How well do first-principles methods describe Hg3(AsO4)Cl (P213)?

Volume. Measurements give 16.34 Å³/atom (diffraction) and 16.45 Å³/atom (diffraction). Calculations give 16.84 Å³/atom with r2SCAN.